Calculated properties

With DFT (r2SCAN), we obtain for the (110) ordered WGe$_{0.5}$Si$_{1.5}$ surface (P4mm) (4.6 Å thick) (remark: doubtful: it includes the strain energy of another functional's geometry) a surface energy of 2.21 J/m2.
With DFT (PBE), we obtain for the (11$\bar{2}$0) Sn$_{2}$SiGe$_{3}$ surface (P3m1) (H-passivated thin film, t = 4.2 Å) a distance between the film's outermost nuclei other than H of 2.269 Å and a shortest distance between two atoms other than H of 2.415 Å.
Calculations on the (11$\bar{2}$0) facet of cesium oxide Cs$_{2}$O (R$\bar{3}$m) (12.8 Å thick) with DFT (r2SCAN) yield an ionization energy of 1.95 eV.
With DFT (PBE), we obtain for the (110) facet of CrAu$_{4}$ intermetallic (I4/m) (13.8 Å thick) a mean distance to the nearest neighbour of 2.825 Å, a distance between the film's outermost nuclei of 12.59 Å and a shortest distance between two atoms of 2.765 Å.
Calculations on the vanadium tungsten silicide VW$_{3}$Si$_{8}$ (Immm) with DFT (PBE) yield a formation energy of -0.37 eV/atom.
Calculations on an isolated sheet of Bi$_{2}$Sb$_{2}$Se$_{3}$Te$_{3}$ (Pm) (number of layers: 2) with PBE+D3(BJ) (remark: doubtful) yield an electron affinity of 4.69 eV.
With GFN1-xTB (tight binding), we obtain for the gallium mercury arsenide Ga$_{7}$HgAs$_{8}$ (P$\bar{4}$m2) (distant dopant pair) an interaction energy of the pair (negative for attraction) of 0.386 eV.
Measurements on GaP (wurtzite, P63mc) find a band gap of 2.13 eV (nanostructure, 4 K). With PBEsol+D3(BJ), we obtain for the (11$\bar{2}$0) wurtzite GaP surface (P6$_{3}$mc) (9.7 Å thick) a calculated band gap of 1.59 eV.
Calculations on neutral $\mathrm{V_{As}}$ (next to 3 Al and 1 In) in indium gallium aluminum arsenide In$_{2}$Ga$_{3}$Al$_{2}$As$_{7}$ (P1) (28 atoms per supercell) with hybrid DFT (HSE06) (remark: doubtful) yield a net spin moment of the cell of 0.000 μB and a largest spin moment on one atom of 0.000 μB.
With DFT (r2SCAN), we obtain for $\mathrm{Li_{Ni}}$ (9-fold site) in YNiAl intermetallic (P31m) (substituted fraction x = 1/9) (remark: doubtful: the k-mesh, or the interpolation on it, may be too coarse) a lattice constant a of 6.927 Å and a lattice constant c of 3.976 Å.
Calculations on neutral $\mathrm{V_{O}}$ (next to 2 Ga and 1 Sc) in scandium gallium oxide ScGa$_{3}$O$_{6}$ (Cm) (vs. pure elements, 30 atoms/cell) with DFT (PBE) yield a formation energy of 4.62 eV.
Calculations on an isolated sheet of zirconium sulfide ZrS$_{3}$ with HSE03 yield a calculated band gap of 1.76 eV.
Calculations on $\mathrm{Ge_{Si}}$ (next to 2 Co and 2 Ni) in cobalt nickel silicide Co$_{3}$NiSi$_{8}$ (Cmmm) (Ge doping level: 6.25%) with DFT (PBEsol) yield a density of states within about 0.4 eV of the Fermi level of 0.268 states/eV per atom.
In the lab, SnSSe (alloy, P-3m1) shows a band gap of 1.59 eV (nanostructure, diffuse reflectance). With PBE0@PBE, we obtain for an isolated sheet of Janus SnSSe (number of layers: 3) a calculated band gap of 1.97 eV.
With DFT-LDA, we obtain for the (100) LuNi$_{2}$B$_{2}$C surface (I4/mmm) (5.1 Å thick) a surface energy of 2.75 J/m2.
With DFT (PBEsol), we obtain for Cd substituting for Al in ZrZn2Al (P4/mmm) (12.5% Cd) a lattice constant a of 4.024 Å, a lattice constant c of 4.048 Å, a mean distance from the doped site to its 12 nearest neighbours of 2.883 Å and a change in volume per atom of 1.039 %.
With DFT (PBEsol), we obtain for the (001) surface of MnAs (Pnma) (8.9 Å film) a mean distance to the nearest neighbour of 2.364 Å, a distance between the film's outermost nuclei of 8.200 Å and a shortest distance between two atoms of 2.302 Å.
Calculations on neutral $\mathrm{Ag_{As}}$ (next to 6 Ag and 3 Na) in Na$_{3}$Sc$_{3}$Ag$_{6}$As$_{4}$P$_{2}$ (P321) (36 atoms per supercell) with r2SCAN+rVV10 (remark: doubtful: the moment doesn't fit the electron count, so bands are partly filled on this k-mesh) yield a net spin moment of the cell of 1.547 μB and a largest spin moment on one atom of 0.130 μB.
With PW91, we obtain for Hf2TiZr3N4 (Cm) a volume of 14.0 Å³/atom.
With DFT (PBE), we obtain for a neutral Si-on-Ir antisite in IrNi3Si4 (Pm) (32-atom cell) a density of states within about 0.4 eV of the Fermi level of 0.349 states/eV per atom.
Calculations on ordered In$_{0.25}$Ga$_{0.75}$P (R3m) with DFT (PBEsol) yield a lattice constant a of 3.918 Å and a lattice constant c of 38.54 Å.
With DFT (PBEsol), we obtain for $\mathrm{Al_{Zn}}$ in ZnN$_{2}$O$_{6}$ (Pa$\bar{3}$) (substituted fraction x = 1/4) (remark: doubtful) a substitution energy of -1.59 eV.
With DFT (PBEsol), we obtain for $\mathrm{Sn_{Sc}}$ in scandium thallium sulfide ScTlS$_{2}$ (P6$_{3}$/mmc) (Sn doping level: 12.5%) (remark: doubtful: the moment doesn't fit the electron count, so bands are partly filled on this k-mesh) a net spin moment of the cell of 0.598 μB and a largest spin moment on one atom of 0.147 μB.
Calculations on neutral $\mathrm{Ge_{Al}}$ in lanthanum aluminum germanide LaAlGe (I4$_{1}$md) (vs. pure elements, 30 atoms/cell) with DFT (PBE) yield a formation energy of 0.27 eV.